MS1 predicts that Ir<sub>3</sub>Ge (space group I4/mcm, No. 140) has a DOS within ~0.2 eV of E<sub>F</sub> of 0.526 states/eV per atom.
r2SCAN+D3(BJ) gives NbBrCl (space group P3m1, No. 156) a theoretical density of 5.479 g/cm3, a mean nearest-neighbour (NN) spacing of 2.593 Å and an average of the 6 shortest interatomic distances from the Nb site of 2.610 Å.
r2SCAN predicts that Ca<sub>2</sub>Cd<sub>3</sub>Se<sub>4</sub>Te (space group Cm, No. 8) has an effective mass of electrons of 0.33 m_e.
mBEEF predicts that ZrCuPdAl (space group F-43m, No. 216) has a DOS within ~0.2 eV of E<sub>F</sub> of 0.384 states/eV per atom and a mean carrier speed at the Fermi energy of 4.712 10⁵ m/s.
r2SCAN+SOC predicts that CuAl2-type Ta2Ni (space group I4/mcm) has an atomic volume of 15.4 Å³/atom. In experiments on it, the volume is 15.55 Å³/atom (diffraction).
HSE06 predicts that CaLuS<sub>2</sub> (space group P6<sub>3</sub>/mmc, No. 194) (remark: doubtful: it includes the strain energy of another functional's geometry) has a ΔE<sub>f</sub> of -2.10 eV per atom.
rev-vdW-DF2 predicts that CsRbKIrBr<sub>6</sub> (space group F-43m, No. 216) has an atomic volume of 34.5 Å³/atom.
PET-OMat-S (machine-learned potential) predicts that ordered Al<sub>1.5</sub>Ga<sub>0.5</sub>NAs (space group Cmm2, No. 35) has an atomic volume of 16.3 Å³/atom.